First-principles data

## cubic Mn3Ni (space group Pm-3m, #221)
MACE-MPA-0 (machine-learned potential) results
K_0: 116 GPa

## LaAlSi2O7 (space group C2)
MACE-MPA-0+D3(BJ) (machine-learned potential) results
K_0: 145 GPa

## orthorhombic Pd3AuCu4 (space group Pmm2, #25)
EAM (force field) results
K_0: 144 GPa

## trigonal AgYSe2 (space group P3m1, #156)
DFT (PBE) results
K_0: 42 GPa

## Hg3SeTe2 (space group P3m1)
PET-OMat-S+D3(BJ) (machine-learned potential) results
K_0: 41 GPa

## cubic SnO2 (tin(IV) oxide) (space group Fd-3m, #227)
DFT (PBE) results
K_0: 75 GPa
measured: SnO2 (rutile, P42/mnm): bulk modulus 203 GPa

## orthorhombic HfGeO4 (hafnium germanate) (space group Cmmm, #65)
DFT (PBE) results
K_0: 206 GPa
measured: HfGeO4 (I41/a): bulk modulus 242 GPa (high-pressure angle-dispersive powder X-ray diffraction)

## tetragonal CuGaS2 (copper thiogallate) (space group P4/mmm, #123)
PET-OMat-S (machine-learned potential) results
K_0: 86 GPa
measured: CuGaS2 (chalcopyrite, I-42d): bulk modulus 97 GPa

## orthorhombic BaBiO2Cl (space group Cmcm, #63), in the PbBiO2Cl lattice
DFT-LDA results
K_0: 87 GPa

## orthorhombic ordered Ta0.5Nb0.5 (space group Cmmm, #65)
SevenNet-l3i5 (machine-learned potential) results
K_0: 185 GPa

## RuNiCu2 (space group Cm)
PET-OMat-S (machine-learned potential) results
K_0: 184 GPa

## orthorhombic InGa2As2Sb (space group Imm2, #44)
DFT (PBEsol) results
K_0: 57 GPa

## trigonal ordered Ge0.5Si2Sn0.5C2 (space group P3m1, #156)
GFN1-xTB (tight binding) results
K_0: 154 GPa

## AlNbO4 (space group Pmma)
MACE-MPA-0 (machine-learned potential) results
K_0: 47 GPa

## cubic perovskite caesium lead fluoride
DFT (PBE) results
K_0: 39 GPa

## rhombohedral Zr2V3Mn (space group R-3m, #166)
MACE-MPA-0 (machine-learned potential) results
K_0: 137 GPa

## rhombohedral CuZnO2 (space group R3m, #160)
MACE-MPA-0 (machine-learned potential) results
K_0: 126 GPa

## cubic Ga4PN3 (space group P-43m, #215)
r2SCAN+SOC results
K_0: 153 GPa

## orthorhombic MgZr2O5 (space group Cmcm, #63)
rigid-ion Morse (force field) results
K_0: 162 GPa

## orthorhombic NbMnB4 (space group Pmmm, #47)
MACE-MPA-0 (machine-learned potential) results
K_0: 210 GPa

## trigonal SiC (carborundum) (space group P3m1, #156)
PET-OMAD-S (machine-learned potential) results
K_0: 213 GPa
measured: SiC (β, F-43m): bulk modulus 220 GPa

## SrPbO2 (space group P4/mmm)
DFT (PBEsol) results
K_0: 98 GPa

## orthorhombic In3P2As (space group Imm2, #44)
GFN1-xTB (tight binding) results
K_0: 62 GPa

## trigonal ordered Sn0.25Si1.25Ge0.5C (space group P3m1, #156)
PET-OMAD-S (machine-learned potential) results
K_0: 129 GPa